Formula; Space group; System; experimental value; Functional; Remark; Result
rutile SnO2; P42/mnm; Cu_Sn, substituted fraction x = 1/8; undoped SnO2 (P42/mnm): band gap = 3.6 eV (300 K, optical); HSE06; doubtful: a hybrid seldom loses a moment, so this one has probably kept a false state from its start; "calculated widest gap near the Fermi level 1.904 eV; calculated gap between filled and empty levels 0.000 eV; net spin moment of the cell 0.000 μB; largest spin moment on one atom 0.001 μB"
SnGeSi4; P-3m1; Si_Sn[0], 36 atoms/cell; -; optB86b-vdW; -; density of states within about 0.4 eV of the Fermi level 0.103 states/eV per atom
Y7Sc7Te2Se12; P1; close dopant pair; -; HSE06; doubtful: it includes the strain energy of another functional's geometry; interaction energy of the pair (negative for attraction) -0.031 eV
Zr4CuGa; P4/mcc; (101) surface, 6.1 Å film; -; HSEsol; doubtful: it includes the strain energy of another functional's geometry; surface energy 1.88 J/m2
Mo4SSe6Te; Pm; neutral Mo vacancy (site 3 of 4), 24-atom cell, from the pure elements; -; rVV10; doubtful: the cell, or its vacuum, may be too small for this result; defect formation energy 3.74 eV
CoTi2Se4(001); C2/m; slab thickness = 10.7 Å; -; r²SCAN; doubtful; surface energy 1.16 J/m2
NiHfP2; P4/nmm; Co_Ni, substituted fraction x = 1/8; -; r²SCAN; -; "density of states within about 0.4 eV of the Fermi level 0.373 states/eV per atom; spin polarisation near the Fermi level -18.72 %; net spin moment of the cell 2.371 μB; largest spin moment on one atom 1.307 μB"
MgGa2HfO6; R3; -; -; r²SCAN-L; -; volume 10.5 Å³/atom
sudovikovite (PtSe2); -; vanadium at the platinum position, substituted fraction x = 1/9; -; r²SCAN; doubtful: it includes the strain energy of another functional's geometry; substitution energy -0.60 eV
In3Se4(110); C2/m; slab thickness = 7.6 Å; -; PBEsol; -; surface energy 0.25 J/m2
V4C2Si; Cmcm; -; -; SG4; -; density of states within about 0.4 eV of the Fermi level 0.603 states/eV per atom
Ti4Fe2Ir4Pd2Zn3Ga; Fmm2; -; -; MACE-MPA-0 (machine-learned potential); -; volume 14.1 Å³/atom
ordered CdSe0.6Te0.4; Imm2; -; -; SevenNet-l3i5+D3(BJ) (machine-learned potential); -; energy of formation -0.47 eV/atom
Cd3PCl3; Pm; Al_Cd (site 2 of 3), substituted fraction x = 1/12; -; r²SCAN; -; "lattice constant a 6.986 Å; lattice constant b 4.401 Å; lattice constant c 7.039 Å; mean distance from the doped site to its 4 nearest neighbours 2.231 Å; change in volume per atom 2.351 %"
Cu2Al(10-10); P-3m1; slab thickness = 10.7 Å; -; r²SCAN; -; work function 4.52 eV
WCr4Ga; F-43m; -; -; r²SCAN-L; -; density of states within about 0.4 eV of the Fermi level 0.691 states/eV per atom